First-principles data

Calculations on Fe₂Mn in No. 12 (uniaxial strain ε = -1.5% along [010]) with GGA-PBEsol yield a longest Mn bond length in the first coordination shell of 2.462 Å and an average Poisson strain of 0.541 %.

With MS-PBEl, we obtain for VWZn in P3m1 a formation energy from the elements of 0.13 eV atom⁻¹.

With GGA-PBEsol, we obtain for Al2PAs in P3m1 a volume per atom of 21.7 Å³/atom.

Calculations on Li2ZnBr2I2 in P1 with HSE yield a calculated minimum direct band gap of 4.546 eV and a direction-averaged hole mass m_h (harmonic mean) of 1.232 m_e.

Calculations on cubic LuCu₅ with r²SCAN yield a formation energy from the elements of -0.19 eV atom⁻¹. In the lab, it shows a formation enthalpy of -112.8 kJ/mol (powder, direct synthesis calorimetry).

Calculations on Mg₂SiS₄ in No. 164 with TASK yield a direction-averaged hole mass m_h (harmonic mean) of 2.685 m_e.

Calculations on gallium(II) sulfide in No. 164 with PET-OMAD-S+D3(BJ) (machine-learned potential) yield a polycrystalline shear modulus in the Voigt-Reuss-Hill approximation of 25.91 GPa, a Young's modulus (Voigt–Reuss–Hill average) of 64.29 GPa, a second-order elastic constant C11 of 115.2 GPa, a second-order elastic constant C12 of 33.05 GPa, a second-order elastic constant C13 of 16.09 GPa and a second-order elastic constant C33 of 48.89 GPa.

Calculations on C₄H₅BrClN₃ in No. 2 (+4.5% biaxial strain parallel to (001)) with r2SCAN+D3(BJ) yield a volume per atom of 12.4 Å³/atom. Experiment gives unstrained C4H5BrClN3 (P-1) a volume of 11.97 Å³/atom (158 K, diffraction).

Calculations on PdCu5Sn2 in Pmm2 with HSE12s yield a calculated bandgap energy of 0.00 eV.

With GGA-PBEsol, we obtain for Cu₂ZnSi₂ in No. 12 (+1% biaxial strain parallel to (001)) a volume per atom of 14.5 Å³/atom.

With PET-OMat-S (machine-learned potential), we obtain for Sc₃HfAg₄ in No. 139 (ordered I4/mmm structure with 50% unlike-atom pairs) a formation energy from the elements of -0.18 eV atom⁻¹.

Calculations on BaSiN2 in I-42d with HSE yield a crystal density of 5.615 g cm⁻³, a mean nearest-neighbor separation of 2.008 Å, an a of 5.513 Å, a c lattice constant of 7.528 Å and a ⟨d⟩ from the Ba site to its 4 NNs of 2.804 Å.

Calculations on Ge in P43212 (+3% biaxial strain in the (100) plane) with revPBE0 yield a strong-absorption edge at α = 10 × 10⁴ cm⁻¹ of 1.823 eV, a 589 nm reflectivity of 51.50 %, a real part of the complex refractive index at 589 nm of 5.994, an imaginary part of the refractive index at 589 nm of 0.717, a real part of the complex refractive index at 193 nm of 1.048 and an imaginary part of the refractive index at 193 nm of 2.916. In experiments on unstrained Ge (Fd-3m), the refractive index is 4.05 (at 3000 nm, 293 K).

With HSE, we obtain for barium iron tantalate in No. 123 (biaxially strained by +1.6% in the (001) plane, cell otherwise fixed) (remark: not the ground state) a maximum site-projected spin moment of 4.241 μ_B.

Calculations on In₇As₄Sb₃ in No. 146 with HLE17 yield a calculated bandgap energy of 0.00 eV.

Calculations on Ba₂InP₂ in No. 36 (+0.5% biaxial strain parallel to (001)) with r²SCAN yield a longest P bond length in the first coordination shell of 2.667 Å and an out-of-plane strain ε_⊥ for the (001) orientation of -0.467 %.

Calculations on Rb₂PdNiH₆ in No. 164 with HSE (remark: doubtful) yield a direction-averaged hole mass m_h (harmonic mean) of 0.438 m_e.

With HSE, we obtain for FePd7 in Fm-3m (+1.5% biaxial strain in the (110) plane) a D(E) averaged from about 0.2 eV below to about 0.2 eV above E_F of 0.468 states/eV per atom, a near-E_F spin polarization of -63.10 % and a maximum site-projected spin moment of 3.835 μ_B.

Calculations on HfZr₂Se₆ in No. 162 (ordered P-31m structure with 33% unlike-atom pairs) with PET-OMat-S+D3(BJ) (machine-learned potential) yield a volume per atom of 24.3 Å³/atom.

Calculations on Pb₂WTiO₆ in No. 12 with GGA-PBEsol yield a formation energy from the elements of -2.00 eV atom⁻¹.

With GGA-PBEsol, we obtain for Zr₇C₃N₄ in No. 166 (uniaxial strain ε = -0.5% along [11-20]) a D(E) averaged from about 0.4 eV below to about 0.4 eV above E_F of 0.267 states/eV per atom, an E_strain of 0.433 meV atom⁻¹ and an axial stress under uniaxial loading (tensile positive) of -2.104 GPa.

Calculations on Ni₄Ag in No. 87 with SOGGA yield a D(E) averaged from about 0.2 eV below to about 0.2 eV above E_F of 1.577 states/eV per atom, a near-E_F spin polarization of -75.92 % and a maximum site-projected spin moment of 0.563 μ_B.

Calculations on Sn₃SeSTe in No. 15 with SevenNet-0 (machine-learned potential) (remark: without LO-TO splitting) yield an ω_max(Γ) of 165 cm⁻¹.

With mBEEF, we obtain for Fe₅Hg in No. 65 a D(E) averaged from about 0.2 eV below to about 0.2 eV above E_F of 0.620 states/eV per atom, a near-E_F spin polarization of -47.11 % and a maximum site-projected spin moment of 2.824 μ_B.

Calculations on Nb₂Rh₂AlSb in No. 122 (at the lattice parameters of Nb₂Rh₂InSb) with HSE yield a calculated bandgap energy of 0.80 eV.

With optPBE-vdW, we obtain for W₅Co₂Ni₅ in No. 12 a D(E) averaged from about 0.4 eV below to about 0.4 eV above E_F of 0.960 states/eV per atom.

Calculations on ZrAs₂O₆F₂ in No. 164 (+2.4% axial strain along [0001] at fixed cross-section) with GW (G0W0 from HSE06) yield a calculated minimum direct band gap of 7.457 eV.

With GGA-PBEsol, we obtain for rhombohedral BiAlO₃ (+2.4% axial strain along [11-20] at fixed cross-section) an E_strain of 5.394 meV atom⁻¹ and an axial stress under uniaxial loading (tensile positive) of 6.882 GPa.

With PET-MAD-S 1.6 (machine-learned potential), we obtain for Ag₂Al₂S₃Te in No. 5 a volume per atom of 23.3 Å³/atom.

Calculations on NpP in Fm-3m with GGA-PBEsol yield a second-order elastic constant C12 of 15.97 GPa, a second-order elastic constant C44 of 8.10 GPa, a maximum site-projected spin moment of 3.147 μ_B and a VRH Poisson's ratio of 0.347. As measured, it has an ordered moment of 2.2 μB (for Np).

With AM05, we obtain for Ti3GeO in Pm-3m (remark: doubtful) a total magnetic moment per atom of 0.17 μ_B/atom.

Calculations on MgCrMn2B4 in Pmmm with GGA-PBEsol (remark: without LO-TO splitting) yield an ω_max(Γ) of 941 cm⁻¹.